| crystal | symmetry | theory | volume per atom [Å³ per atom] | measured |
|---|---|---|---|---|
| AlGaO3 | Cm, #8 | DFT-r2SCAN | 9.9 | - |
| ZnTlY3As2P2 | Cmm2, #35 | DFT-PBE | 31.4 | - |
| CsCl-type AlCo | - | DFT-PBEsol | 11.2 | - |
| Na4KCs3Se4 | P-43m, #215 | DFT-r2SCAN | 38.4 | - |
| Al2CTe | R3m, #160 | DFT-PBEsol | 19.0 | - |
| ordered Cd0.5Hg0.5Se | P3m1, #156 | DFT-PBEsol | 28.6 | - |
| Sn6CuAu2Ag3 | R-3, #148 | DFT-r2SCAN | 22.4 | - |
| Ge2InSbTe5 | Cm, #8 | DFT-PBE | 32.8 | - |
| Ga9In2YN12 | P1, #1 | GFN1-xTB (tight binding) | 13.4 | - |
| Al6Sb4AsP | C222, #21 | DFT-PBE | 27.3 | - |
| Zr3CN2 | P-3m1 | PET-MAD-S 1.6 (machine-learned potential) | 12.5 | - |
| Li3AlGa2O6 | C2/m | DFT-PBEsol | 8.1 | - |
| NaCl-type SnTe | - | PET-OMat-S (machine-learned potential) | 32.8 | volume = 31.55 Å³/atom (diffraction) |
| FeAsCl | Pmn2_1, #31 | PET-MAD-S 1.6 (machine-learned potential) | 16.5 | - |
| L12 FeNi3 | - | EAM (force field) | 10.4 | volume = 11.14 Å³/atom (diffraction) |
| HfSiS | P4/nmm | PET-OMat-S (machine-learned potential) | 16.7 | volume = 16.52 Å³/atom (diffraction) |